First-principles data

compound, symmetry, case, expt., theory, remark, calculated band gap [eV]
wurtzite aluminum arsenide (10-10), -, slab thickness = 13.9 Å, "bulk AlAs (zincblende, F-43m): band gap = 2.15 eV (300 K, indirect, excitonic gap, photoluminescence)", LDA, -, 1.40
hcp palladium (0001), -, slab thickness = 6.8 Å, "bulk Pd (phase not stated): band gap = 0 eV (a metal, no gap)", GGA-PBEsol, -, 0.00
hexagonal AlPdY, #189, -, -, r²SCAN, -, 0.00
beta-sodium metaaluminate (010), -, slab thickness = 10.6 Å, -, HSE06@PBE, -, 4.63
monoclinic ClKO3 (010), -, slab thickness = 8.4 Å, bulk ClKO3 (P21/m): band gap = 8.0 eV (reflection and photoemission yield spectra), GGA-PBEsol, -, 5.04
tiemannite (mercuric selenide), -, "(110)-oriented surface, slab thickness = 8.8 Å", bulk HgSe (F-43m): band gap = 0.0 eV (zero-gap material), HSE, -, 1.28
rhombohedral HgSeTeZn (11-20), #160, slab thickness = 4.3 Å, -, HSE, -, 2.41
monoclinic AgP2 (silver diphosphide), #14, "(001)-oriented surface, slab thickness = 10.7 Å", -, HSE06+D3(BJ), "doubtful: the step to a band edge, which was taken from another method's bands, may not hold here", 0.35
trigonal SeTeV, #164, "two-dimensional (2D) nanosheet, layer count 3", -, r²SCAN, -, 0.00
thortveitite-type indium germanate (110), #12, slab thickness = 5.3 Å, bulk In2Ge2O7 (C2/m): band gap = 4.43 eV, HSE, -, 3.20
CdO (cadmium(II) oxide), -, two-dimensional (2D) nanosheet, -, HSE, -, 1.10
alpha-tellurium monoiodide, -, "two-dimensional (2D) nanosheet, layer count 2", "bulk TeI (α, P-1): band gap = 1.32 eV (single crystal, 300 K, direct, optical absorption)", PBE0@PBE, -, 2.06
orthorhombic BiIr2NbS8, #31, "two-dimensional (2D) nanosheet, layer count 2", -, r2SCAN+D3(BJ)-ATM, -, 0.20
Pb3ZrHf2O9, Amm2, -, -, rSCAN, -, 3.11
rhombohedral InTe (indium monotelluride), #160, "two-dimensional (2D) nanosheet, layer number N = 1", "InTe (P63/mmc): band gap = 1.8 eV (film, 2 layers, scanning tunnelling spectroscopy)", LDA, -, 1.44
monoclinic InPd2Sr2, #15, -, -, LDA, -, 0.00
orthorhombic TiGe2 (titanium digermanide), #71, "(010)-oriented surface, slab thickness = 3.5 Å", "bulk TiGe2 (Fddd): band gap = 0 eV (metallic, no gap)", GGA-PBE, -, 0.00
BaSrTi2O6, Fm-3m, -, "Ba0.5Sr0.5TiO3 (alloy, Pm-3m): optical gap = 3.2 eV (film, spin-coated at 8000 rpm on Si(100), annealed 850 C, reflectance Tauc plot)", PBE0, -, 4.04
GeBrI, P3m1, "sheet, 3 layers", -, rev-vdW-DF2, -, 1.49
tetragonal Ag3Br2I (110), #139, slab thickness = 11.6 Å, -, PBE+D3, -, 1.32
stishovite (SiO2), P42/mnm, "(110) surface, 14.8 Å film", "bulk SiO2 (P42/mnm): optical gap = 8.75 eV (single crystal, 290 K, optical absorption threshold)", HSE06@PBE, -, 6.00
SnSi2O6, C2, -, -, GGA-PBE, -, 3.24
rhombohedral CHgOSn, #160, -, -, r2SCANh, -, 0.25
orthorhombic ordered Hf0.5Zr0.5O2 (100), #65, slab thickness = 10.3 Å, -, HSE, -, 4.16
tetragonal CaF2I2Sn, #99, "two-dimensional (2D) nanosheet, layer count 2", -, LDA, -, 1.64
PrCuO2, R-3m, "(11-20) surface, 3.7 Å film", -, GGA-PBE, -, 0.00
monoclinic MgSiO3 (magnesium metasilicate), #12, -, "MgSiO3 (enstatite, Pbca): band gap = 8.8 eV (300 K, normal-incidence specular reflectance)", HSE06@PBE, -, 6.51
PtSe4Sn, -, two-dimensional (2D) nanosheet, -, HSE, -, 1.59
zinc-blende GaN, F-43m, "(110) surface, 11.1 Å film", "bulk GaN (zincblende, F-43m): band gap = 3.3 eV (0 K, direct)", HSE06@PBE, -, 2.81
tetragonal ordered Sc0.6Ga0.4N, #139, -, -, r2SCANh, -, 1.48
cubic ordered LuSe0.25S0.75, #221, -, -, GGA-PBE, -, 0.00
cubic ordered HgSe0.25S0.75, #215, -, -, PBEsol0, -, 0.77